## PbBi2Te4 (space group I-4m2, #119)
PET-OMAD-S (machine-learned potential) results
volume: 35.1 Å3/atom

## Ge5Sn (space group I-4m2)
DFT (PBEsol) results
volume: 24.8 Å3/atom

## Sb2AlAs3 (space group P3m1, #156)
DFT (r2SCAN) results
remark: doubtful: it relaxed to a cell whose proportions differ from the given one's by over 8%
volume: 32.3 Å3/atom

## Pt9Al2Ge (space group P-3m1)
DFT (r2SCAN) results
volume: 14.9 Å3/atom

## cubic KCdF3 (space group Pm-3m, #221), at 12 gigapascals
DFT (r2SCAN) results
volume: 14.8 Å3/atom
expt.: KCdF3 (Pnma) at ambient pressure: volume 16.13 Å³/atom (diffraction)

## NaCl-type HfC, uniaxially strained by +1% along [001]
PBE+SOC results
volume: 12.6 Å3/atom

## ZrS2 (space group Pa-3, #205)
GFN1-xTB (tight binding) results
volume: 20.8 Å3/atom

## FeAl (space group Pm-3m)
DFT-LDA results
volume: 11.2 Å3/atom
expt.: volume 12.32 Å³/atom (diffraction)

## Si3CGe2 (space group Imm2, #44), uniaxially strained by +2% along [010]
GFN1-xTB (tight binding) results
volume: 18.4 Å3/atom

## Ni
rev-vdW-DF2 results
volume: 10.7 Å3/atom
expt.: volume 10.94 Å³/atom (diffraction)

## Sr2HfSnO6 (space group P4/m, #83)
CHGNet 0.3.0+D3(BJ) (machine-learned potential) results
volume: 13.6 Å3/atom

## ordered Sn0.25Si0.75O2 (space group P3m1, #156)
MACE-MPA-0 (machine-learned potential) results
volume: 19.8 Å3/atom